DFT results

PBE run on CrB-type AlZr finished: E_f = -0.48 eV atom⁻¹ [measured: formation enthalpy = -106 kJ/mol, or -0.5493 eV/atom (Knudsen effusion)]
r2SCAN run on HfGe4SiN8 in R3m, -0.8% biaxial strain in the (10-10) plane finished: computed band gap = 2.43 eV
PBE+D3(BJ) run on SnTiS4 in P-3m1, under biaxial strain of +0.8% in the (0001) plane finished: lowest zone-center optical phonon frequency (negative if imaginary) = 30.19 cm⁻¹
PBEsol run on GaAlN2 in P3m1 finished: c33 = 383.2 GPa, c44 = 97.59 GPa, isotropic Poisson ratio (VRH) = 0.258, Vickers hardness predicted by an empirical model = 17.06 GPa, longitudinal wave velocity of the polycrystalline aggregate = 8.552 km s⁻¹, transverse sound velocity v_t of the polycrystalline aggregate = 4.882 km s⁻¹
SevenNet-0 (machine-learned potential) run on Li2Na2OI2 in I4/mmm finished: E_f = -1.41 eV atom⁻¹
PBEsol run on Ga2InB2P5 in I-4m2, under biaxial strain of +1% in the (001) plane finished: lattice parameter along the a axis = 3.613 Å, unit-cell parameter c = 26.64 Å, mass per unit volume = 4.112 g/cm³, mean nearest-neighbor separation = 2.189 Å, minimum first-shell coordination distance d_min of P = 2.081 Å, longest P–neighbour distance in the first coordination sphere = 2.317 Å
PBEsol run on NaHgBr2 in R-3m finished: E_f = -0.87 eV atom⁻¹
LDA run on ZrV2SSe5 in P3m1 finished: mean density of states in a window of roughly ±0.2 eV centred on E_F = 0.561 states/eV per atom, DOS spin polarization near E_F = 6.22 %, largest local spin magnetic moment μ_spin = 0.704 μB
PBE+D3(BJ) run on As2SeTe2 in R3m finished: lowest zone-center optical phonon frequency (negative if imaginary) = 25.36 cm⁻¹
PBE run on Sn2CdMgO4 in Pm finished: V/N = 17.2 Å³ per atom
PBEsol run on holmium bismuthide in Fm-3m, [110]–[001] shear strain: +3% finished: largest local spin magnetic moment μ_spin = 3.649 μB, shear stress σ_s = 0.105 GPa [measured: HoBi (Fm-3m): ordered moment = 10.3 μB (for Ho, give or take 0.6, at a low temperature, by neutron diffraction, on a single crystal)]
LDA run on layered perovskite TiLaKO4, ε_biax = +1.6% in the (001) plane, all other strains zero finished: computed band gap = 2.28 eV [measured: unstrained TiLaKO4 (P4/nmm): band gap = 4.09 eV (powder)]
r2SCAN run on CrWO6 in P21 (remark: doubtful) finished: direction-averaged hole mass m_h (harmonic mean) = 1.526 m_0
r2SCAN run on Hf3GeO8 in P-43m (remark: doubtful: two programs disagree under PBEsol) finished: static relative permittivity = 19.7
SCAN run on ZrHfSrPbO6 in F-43m, keeping the BaSrHfZrO6 lattice finished: computed band gap = 3.34 eV
PBEsol run on β-germanium nitride in P63/m, under biaxial strain of +0.5% in the (0001) plane finished: strain energy E_s = 0.599 meV per atom, mean in-plane normal stress in the tension-positive convention = 2.031 GPa
PET-OMAD-S (machine-learned potential) run on Zn4CdS4Te in R3m, under biaxial strain of +2% in the (0001) plane finished: V/N = 22.6 Å³ per atom
PET-OMAD-S (machine-learned potential) run on InScAlAs3 in Imm2 finished: bulk modulus = 61 GPa
r2SCAN+D3(BJ) run on CuPt-type GaAs0.5Sb0.5 (remark: doubtful) finished: mean density of states in a window of roughly ±0.2 eV centred on E_F = 0.014 states/eV per atom
PET-OMat-S (machine-learned potential) run on TaNb2HfC4 in R3m finished: c44 = 200.4 GPa, isotropic Poisson ratio (VRH) = 0.242, longitudinal wave velocity of the polycrystalline aggregate = 6.897 km s⁻¹, transverse sound velocity v_t of the polycrystalline aggregate = 4.024 km s⁻¹, Θ_D (elastic) = 586.7 K
PBEsol run on RbClF2 in R-3m finished: bulk modulus = 22 GPa
PBEsol run on w-boron nitride in P63mc, +1.5% uniaxial strain parallel to [0001] finished: strain energy E_s = 4.099 meV per atom, tension-positive uniaxial stress = 14.81 GPa
PBE run on cubic lutetium pyrogermanate (remark: doubtful: it includes the strain energy of another functional's geometry) finished: E_f = -2.51 eV atom⁻¹
PBE run on copper scandium oxide in P-6m2 finished: E_f = -2.03 eV atom⁻¹
PBEsol run on VHf3Se8, ultrathin sheet (remark: doubtful) finished: electron work function = 5.25 eV
PBE run on CaHfS3 in P3m1 finished: lowest zone-center optical phonon frequency (negative if imaginary) = 95.94 cm⁻¹
SevenNet-0 (machine-learned potential) run on Zn5MgO6 in C222, -1.5% uniaxial strain parallel to [001] finished: strain energy E_s = 0.429 meV per atom, tension-positive uniaxial stress = -0.719 GPa
PBE+D3(BJ) run on CdI2-type platinum diselenide, under biaxial strain of +1% in the (0001) plane finished: V/N = 19.9 Å³ per atom [measured: unstrained PtSe2 (P-3m1): volume = 20.18 Å³/atom (diffraction)]
RPBE run on ZnCdPb6Se8 in P2/m, ε_biax = +3% in the (001) plane, all other strains zero finished: computed band gap = 0.74 eV
PBEsol run on La2ScGaO6 in Fm-3m, at 15 GPa finished: lattice parameter along the a axis = 7.705 Å, mass per unit volume = 7.095 g/cm³, mean nearest-neighbor separation = 2.060 Å, minimum first-shell coordination distance d_min of La = 2.724 Å, longest La–neighbour distance in the first coordination sphere = 2.724 Å, ΔV/V = -6.753 %
MACE-MPA-0 (machine-learned potential) run on zinc silicon nitride in R3m, under biaxial strain of +1% in the (0001) plane finished: lowest zone-center optical phonon frequency (negative if imaginary) = 154.2 cm⁻¹
PBEsol run on Cs2LiAsI6 in P4/mmm, +3% biaxial strain in the (001) plane finished: strain perpendicular to the (001) plane = -2.294 %